At the r²SCAN+U level, MnMo2Cl6 (space group P42/mmc) shows an average volume per atom of 25.1 Å^3/atom.
When LiF (Fm-3m) is measured, the volume is 8.17 Å³/atom (diffraction). At the r²SCAN level, lithium fluoride (space group No. 166) shows an average volume per atom of 8.0 Å^3/atom.
According to r²SCAN, Y4Zn2As2O5 (space group R-3m) has an average volume per atom of 15.7 Å^3/atom.
According to r²SCAN+U, NaMn2GaO4 (space group I-42m) has an average volume per atom of 13.2 Å^3/atom.
When FeF2 (P42/mnm) is measured, the volume is 12.17 Å³/atom (diffraction). At the r²SCAN+U level, rutile iron(II) fluoride (space group No. 136) shows an average volume per atom of 12.2 Å^3/atom.
According to BEEF-vdW, NdCr2AsO (space group I41/amd) has an average volume per atom of 17.1 Å^3/atom.
Experimentally, LiMn2O4 (Fd-3m) has a volume of 10.01 Å³/atom (295 K, diffraction). At the r²SCAN level, LiMn2O4 (space group I41/amd) shows an average volume per atom of 9.8 Å^3/atom.
At the r²SCAN level, Mn3SiH (space group P4mm) shows an average volume per atom of 10.1 Å^3/atom.
At the r²SCAN level, FeBaO2F (space group No. 123) shows an average volume per atom of 13.2 Å^3/atom.
According to r²SCAN, Ni3CuO4 (space group No. 139) has an average volume per atom of 9.1 Å^3/atom.
At the r²SCAN level, SnGaNi2Mn5 (space group No. 156) shows an average volume per atom of 14.1 Å^3/atom.
At the GGA-PBE level, Ga4Cu3Ni8Mn5 (space group No. 107) shows an average volume per atom of 12.2 Å^3/atom.
According to r²SCAN, ZnYPO (space group No. 186) has an average volume per atom of 16.5 Å^3/atom.
At the r²SCAN level, CaRbAs (space group No. 129) shows an average volume per atom of 35.0 Å^3/atom.
According to r²SCAN, zinc tetracyanoplatinate (space group No. 132) has an average volume per atom of 19.3 Å^3/atom.
According to r²SCAN, Fe2MnSe3 (space group No. 119) has an average volume per atom of 23.4 Å^3/atom.
At the r²SCAN level, Ni4ScB (space group No. 187) shows an average volume per atom of 11.5 Å^3/atom.
Experiment gives MnSr2O4 (I4/mmm) a volume of 12.80 Å³/atom (diffraction). According to r²SCAN, MnSr2O4 (space group No. 139) has an average volume per atom of 12.8 Å^3/atom.
In the lab, FeF3 (Fd-3m) shows a volume of 17.20 Å³/atom (diffraction). According to r²SCAN+U, pyrochlore iron(III) fluoride has an average volume per atom of 17.4 Å^3/atom.
At the r²SCAN level, CoLaO2F (space group No. 123) shows an average volume per atom of 12.2 Å^3/atom.
At the r²SCAN level, SrTcO3 (space group Pnma) shows an average volume per atom of 12.4 Å^3/atom.
According to r²SCAN+rVV10, Ca4LiSbAs2O (space group No. 140) has an average volume per atom of 22.9 Å^3/atom.
In the lab, Fe2Ba3O5Br2 (I213) shows a volume of 20.86 Å³/atom (diffraction). At the r²SCAN level, Fe2Ba3O5Br2 (space group No. 139) shows an average volume per atom of 18.6 Å^3/atom.
When Fe2GdBaO5 (Pmma) is measured, the volume is 13.10 Å³/atom (diffraction). At the r²SCAN level, Fe2GdBaO5 (space group No. 123) shows an average volume per atom of 12.8 Å^3/atom.